We ran r2SCAN-L on CuO$_{3}$V (space group Im$\bar{3}$) (-0.8% (111) biaxial strain) and found that its electronic density of states near the Fermi level (within about 0.4 eV) is 0.539 states/eV per atom.
We ran r²SCAN on O$_{2}$Si (space group Cc) (-0.75% (001) biaxial strain) and found that its E$_{strained}$ − E$_{unstrained}$ is 0.598 meV/atom and its average in-plane stress (tensile positive) is -0.487 GPa.
When BrHIY (space group P$\bar{3}$m1) is calculated with evGW0@r2SCAN, the calculated band gap E$_{g}$ is 5.1 eV.
When unstrained O5V2 (Pmmn) is measured, the smallest direct gap is 2.3 eV (powder, diffuse reflectance). When α-O$_{5}$V$_{2}$ (space group Pmmn) (+1.5% [010]/[001] shear strain) is calculated with WC, the calculated smallest direct gap is 1.956 eV.
We ran r2SCAN+rVV10 on Al$_{2}$CuInO$_{5}$ (space group P3m1) and found that its calculated band gap E$_{g}$ is 0.0 eV.
We ran HSE06 on KRbCd2Ir2Cl12 (space group C2, no. 5) ([100] axis strained by +2%, remaining dimensions unchanged) and found that its calculated band gap E$_{g}$ is 3.8 eV.
When Pd$_{8}$SSe$_{7}$ (space group P1) (at 4.5 GPa) is calculated with PBEsol, the average volume per atom is 18 Å³/atom.
When Sc2TaC2 (space group C2/c) (-1% biaxial strain in the (001) plane) is calculated with HISS+SOC, the electronic density of states near the Fermi level (within about 0.2 eV) is 0.240 states/eV per atom, the E$_{strained}$ − E$_{unstrained}$ is 3.393 meV/atom and the average in-plane stress (tensile positive) is -3.861 GPa.
When Ga$_{2}$LaNi$_{4}$Y (space group P$\bar{6}$m2) is calculated with PBEsol, the electronic density of states near the Fermi level (within about 0.2 eV) is 0.622 states/eV per atom, the isotropic shear modulus μ (Hill approximation) is 37.98 GPa, the polycrystalline Young's modulus (Hill) is 100.5 GPa, the elastic tensor component C$_{11}$ is 191.1 GPa, the elastic tensor component C$_{12}$ is 88.00 GPa and the elastic tensor component C$_{13}$ is 57.70 GPa.
When AgAl$_{2}$InO$_{4}$ (space group P$\bar{6}$m2) is calculated with N12, the average volume per atom is 11 Å³/atom.
When CoNi$_{2}$PtSi$_{4}$ (space group I4mm) (constrained to the CoPtNi$_{2}$Al$_{4}$ lattice) is calculated with HISS, the electronic density of states near the Fermi level (within about 0.2 eV) is 0.181 states/eV per atom.
When In$_{2}$LaPt (space group Cmcm) is calculated with HSE06, the enthalpy of formation is -0.9 eV atom⁻¹.
When Fe$_{3}$In$_{4}$ (space group C2/m) (at 16 GPa) is calculated with PBEsol, the net magnetization is 0.0 μ_B/atom.
We ran r2SCAN+D3(BJ) on C8H4Br2O2 (space group C2/c) and found that its enthalpy of formation is -0.1 eV atom⁻¹.
When C$_{2}$SeSn$_{4}$Te (space group P$\bar{6}$m2) (at 3 GPa) is calculated with LDA, the calculated band gap E$_{g}$ is 0.0 eV.
When VAu2 (space group Immm) is calculated with HISS (remark: not the ground state), the net magnetization is 0.9 μ_B/atom.